GAM gives LaYO3 (P2/m) an atomic volume of 16 Å³ per atom.

hybrid DFT (HSE06) predicts that Pb2SnSiAs4 (I-4) has an atomic volume of 28 Å³ per atom.

vdW-DF-C09 gives VTaCSe2 (P3m1) (+1.5% equibiaxial strain in (11-20)) an atomic volume of 16 Å³ per atom.

r²SCAN+D3(BJ)-ATM predicts that Zr3W (Immm) has an atomic volume of 21 Å³ per atom.

MACE-MPA-0 (machine-learned potential) predicts that HfV3CN2 (Imm2) has an atomic volume of 11 Å³ per atom.

MS2 gives NaLaSe2 (R-3m) an atomic volume of 28 Å³ per atom.

DFT (PBEsol) gives PdTl2F6 (Fm-3m) (-0.75% uniaxial strain parallel to [110]) an atomic volume of 17 Å³ per atom.

hybrid DFT (HSE06) predicts that LiBaSrCuO4 (Pmmm) has an atomic volume of 14 Å³ per atom.

HSEsol gives Ga3N2As (P3m1) (-1% biaxial strain in the (10-10) plane) an atomic volume of 14 Å³ per atom.

DFT (PBEsol) predicts that YZnAsO (P4/nmm) has an atomic volume of 17 Å³ per atom.

MACE-MPA-0+D3(BJ) (machine-learned potential) predicts that LiInSi2O6 (C222) has an atomic volume of 15 Å³ per atom. In experiments on LiInSi2O6 (C2/c), the volume is 11.19 Å³/atom (diffraction).

r²SCAN+rVV10 predicts that CdZn4S4Te (R3m) has an atomic volume of 22 Å³ per atom.

hybrid DFT (HSE06) gives MnCo (Pm-3m) (+1.2% equibiaxial strain in (110)) (remark: doubtful) an atomic volume of 14 Å³ per atom.

PET-OMAD-S (machine-learned potential) gives Sn2Si2CGe3 (Cm) an atomic volume of 21 Å³ per atom.

DFT (PBEsol) predicts that KY2F7 (Cmmm) has an atomic volume of 17 Å³ per atom.

DFT (PBEsol) predicts that Ba2La2Ag2SeS5 (Cm) has an atomic volume of 26 Å³ per atom.

DFT (PBEsol) predicts that Ba3Sr3As2PBr3 (Cm) (+1.2% biaxial strain in the (010) plane) has an atomic volume of 35 Å³ per atom.

DFT (r2SCAN) predicts that Rh5Ni (P4/mmm) has an atomic volume of 13 Å³ per atom.

DFT (r2SCAN) predicts that WZnAl2 (I-4m2) (-2% equibiaxial strain in (001)) has an atomic volume of 14 Å³ per atom.

DFT (r2SCAN) predicts that SbAsN6 (R3) has an atomic volume of 12 Å³ per atom.

DFT (PBEsol) predicts that Sn2Si3Se6 (C2) has an atomic volume of 23 Å³ per atom.

DFT (r2SCAN) gives CaCl2-type RuO2 an atomic volume of 10 Å³ per atom. As measured, RuO2 (P42/mnm) has a volume of 10.46 Å³/atom (diffraction).

DFT (PBEsol) predicts that La2SbO2 (I4/mmm) has an atomic volume of 22 Å³ per atom.

r²SCAN+rVV10 gives NiCuIn4 (P4/mmm) an atomic volume of 20 Å³ per atom.